Computed values

Within HSE06 hybrid DFT, MoSSe<sub>7</sub>W<sub>3</sub> (Pm, #6) is found to have a calculated widest DOS gap near the Fermi level E<sub>F</sub> of 1.427 eV and a calculated energy of the lowest unoccupied state relative to the highest occupied state of 1.427 eV.
AgCa<sub>2</sub>Cu<sub>3</sub>P<sub>4</sub> (P-4m2, #115) was studied in r2SCAN meta-GGA, where its N(E) within ~0.4 eV of E<sub>F</sub> equals 0.311 states/eV per atom.
AuSi<sub>2</sub>Y<sub>2</sub>(100) surface (P4/mbm, #127) (t<sub>film</sub> = 13.6 Å) was studied in r2SCAN meta-GGA, where its average nearest-neighbor distance equals 2.666 angstrom, its vertical distance between the film's topmost and bottommost nuclei equals 12.53 angstrom and its min. internuclear distance equals 2.401 angstrom.
GaIn<sub>4</sub>P<sub>4</sub>Sb (Imm2, #44) was studied in PET-OMat-S+D3(BJ) (machine-learned potential), where its arithmetic mean of the Voigt and Reuss shear moduli equals 28.26 GPa, its VRH-averaged elastic modulus E equals 73.31 GPa, its Hill-averaged Poisson ratio equals 0.297, its calculated Vickers hardness (empirical relation) equals 4.268 GPa, its speed of sound (longitudinal, polycrystalline) equals 4.456 km/s and its speed of sound (shear waves, polycrystal) equals 2.395 km/s.
Within r2SCAN meta-GGA, a neutral iridium antisite on the nickel site (next to 2 Ir, 6 Ni and 4 Rh) in IrNi<sub>5</sub>Rh<sub>2</sub> (I4/mmm, #139) (32 atoms per supercell) is found to have a N(E) within ~0.4 eV of E<sub>F</sub> of 1.165 states/eV per atom, a spin polarisation of the electronic states near the Fermi level of -39.39 %, a total spin moment m<sub>s</sub> of the cell of 23.71 Bohr magnetons and a maximum local spin moment of 0.992 Bohr magnetons.
Within r2SCAN meta-GGA, the (11-20) surface of Ti4C2SbP (P-6m2) (7.9 Å film) is found to have a work function φ of 4.12 eV.
Within DFT (PBEsol), a neutral missing iron atom in Co<sub>3</sub>FeNi<sub>3</sub>Pt (R-3m, #166) (32 atoms per supercell) is found to have a N(E) within ~0.4 eV of E<sub>F</sub> of 1.179 states/eV per atom, a spin polarisation of the electronic states near the Fermi level of -56.73 % and a maximum local spin moment of 2.880 Bohr magnetons.
Within r2SCAN meta-GGA, hafnium substituting for niobium in Al<sub>3</sub>NbPd<sub>2</sub> (P4/mmm, #123) (1 out of 4) is found to have a N(E) within ~0.4 eV of E<sub>F</sub> of 0.349 states/eV per atom.
Experimentally, AgAlTe2 (I-42d) has a band gap of 2.27 eV (300 K, room-temperature measurement quoted from Tell et al.). Within r2SCAN+rVV10, AgAlTe2 (I-42d) is found to have a calculated widest DOS gap near the Fermi level E<sub>F</sub> of 1.677 eV and a calculated energy of the lowest unoccupied state relative to the highest occupied state of 1.677 eV.
A slab cut parallel to the (110) plane of Au<sub>2</sub>InTh (thickness of about 12 Å, with substitution of the outermost Au by Hg) was studied in DFT (PBEsol), where its average nearest-neighbor distance equals 3.009 angstrom, its vertical height h between the lowest and highest atoms equals 10.88 angstrom and its separation between a replacement atom and the closest atom in the rest of the thin film equals 3.052 angstrom.
Ru<sub>6</sub>TaW (P4/mmm, #123) was studied in OFR2, where its N(E) within ~0.4 eV of E<sub>F</sub> equals 1.026 states/eV per atom.
A neutral tellurium antisite on the cadmium site (next to 1 Se and 3 Te) in Cd<sub>3</sub>MgSeTe<sub>3</sub> (P3m1, #156) (pure-element reservoirs, 32-atom supercell) was studied in r2SCAN+SOC (remark: doubtful: it includes the strain energy of another functional's geometry), where its defect formation energy equals 2.63 eV.
A neutral argon interstitial defect in Br<sub>2</sub>H<sub>4</sub>MgO<sub>2</sub> (C2/m, #12) (27 atoms per supercell) was studied in DFT (PBEsol), where its maximum host-atom displacement equals 0.128 angstrom.
A neutral missing cesium atom in CsGdS<sub>2</sub> (R-3m, #166) (pure-element reservoirs, 28-atom supercell) was studied in PET-OMat-S (machine-learned potential), where its defect formation energy equals 2.22 eV.
CF<sub>2</sub>Y<sub>2</sub>(11-20) surface (P-3m1, #164) (t<sub>film</sub> = 9.1 Å) was studied in r2SCAN meta-GGA, where its calculated minimum direct energy gap equals 1.203 eV.
Within DFT (PBEsol), Pb<sub>7</sub>Se<sub>2</sub>Te<sub>5</sub> (P-1, #2) is found to have a lattice parameter a of 4.486 angstrom, a unit-cell parameter b of 7.774 angstrom and a unit-cell parameter c of 13.45 angstrom.
Nb<sub>5</sub>TaW (Cm, #8) was studied in PET-OMAD-S (machine-learned potential), where its arithmetic mean of the Voigt and Reuss shear moduli equals 31.54 GPa, its VRH-averaged elastic modulus E equals 88.98 GPa, its maximum zone-centre vibrational frequency of the computational cell equals 209.8 cm-1, its E<sub>mix</sub> (ref. Ta<sub>6</sub>W and Nb<sub>6</sub>W, both C2/m) equals 4.019 meV atom⁻¹, its Hill-averaged Poisson ratio equals 0.411 and its speed of sound (longitudinal, polycrystalline) equals 4.274 km/s.
Cu2HgSiSSe3 (Cm) was studied in PBEsol+U, where its hole conductivity effective mass (directional harmonic mean) equals 0.231 m0.
LaLuSi<sub>8</sub>Y<sub>6</sub> (Cm, #8) was studied in HSE06 hybrid DFT, where its N(E) within ~0.4 eV of E<sub>F</sub> equals 0.494 states/eV per atom and its E<sub>mix</sub> (ref. LaY<sub>3</sub>Si<sub>4</sub> and Y<sub>3</sub>LuSi<sub>4</sub>, both Cm) equals -4.099 meV atom⁻¹.
Within DFT-LDA, Sr2Ca2MgCdP4 (Cm) (remark: doubtful: it includes the strain energy of another functional's geometry) is found to have an E<sub>form</sub> of -1.06 eV per atom.
Within r2SCAN meta-GGA, Ni<sub>4</sub>Ru(110) surface (I4/m, #87) (t<sub>film</sub> = 7.9 Å) is found to have a N(E) within ~0.2 eV of E<sub>F</sub> of 1.637 states/eV per atom.
AlAu<sub>2</sub>Pd<sub>2</sub>(110) surface (I4/mmm, #139) (t<sub>film</sub> = 8.2 Å) was studied in HSE06 hybrid DFT, where its calculated band gap equals 0.00 eV.
Cr<sub>2</sub>Mn(10-10) surface (P-3m1, #164) (t<sub>film</sub> = 10.2 Å) was studied in DFT (PBEsol), where its work function φ equals 4.34 eV.
AuCo<sub>2</sub>S<sub>4</sub> (I4<sub>1</sub>/amd, #141) was studied in r2SCAN+rVV10, where its N(E) within ~0.4 eV of E<sub>F</sub> equals 0.414 states/eV per atom.
Within r2SCAN+D3(BJ), Ag<sub>3</sub>Al<sub>3</sub>Cu<sub>2</sub> (P3m1, #156) is found to have a N(E) within ~0.4 eV of E<sub>F</sub> of 0.285 states/eV per atom.
Within MVS, scandium substituting for yttrium in yttrium tetraboride (P4/mbm, #127) (1 out of 8) is found to have a N(E) within ~0.4 eV of E<sub>F</sub> of 0.112 states/eV per atom.
AsBiSr(001) surface (Cmcm, #63) (t<sub>film</sub> = 8.7 Å) was studied in r2SCAN meta-GGA (remark: doubtful: the cells may differ in a second way, such as a distortion that only some of them made, so their differences needn't come from the stated change), where its N(E) within ~0.2 eV of E<sub>F</sub> equals 0.358 states/eV per atom.
Within HSE06 hybrid DFT, vanadium substituting for silicon in monoclinic Cu<sub>2</sub>S<sub>3</sub>Si (25% V substitution) is found to have a lattice parameter a of 6.370 angstrom, a unit-cell parameter c of 6.353 angstrom and a mean dopant-site bond length (CN = 4) of 2.246 angstrom.
Aluminum substituting for silicon (site 5 of 5) in Ge<sub>2</sub>Si<sub>5</sub>Sn<sub>5</sub> (P3m1, #156) (1 out of 15) was studied in r2SCAN+SOC (remark: doubtful: it includes the strain energy of another functional's geometry), where its substitution energy E<sub>sub</sub> equals -0.42 eV.
Germanium substituting for silicon (5-fold site) in Mg<sub>5</sub>Si<sub>3</sub> (Fmmm, #69) (1 out of 12) was studied in r2SCAN meta-GGA, where its substitution energy E<sub>sub</sub> equals -0.25 eV.
CrH<sub>6</sub>Rb<sub>3</sub> (Fm-3m, #225) was studied in SevenNet-0 (machine-learned potential), where its volume per atom equals 17.5 Å3/atom.
Within r2SCAN+rVV10, antimony substituting for nitrogen (site 3 of 3) in ordered In<sub>0.6</sub>Ga<sub>0.4</sub>N (Imm2, #44) (1 out of 15) is found to have a substitution energy E<sub>sub</sub> of 3.76 eV.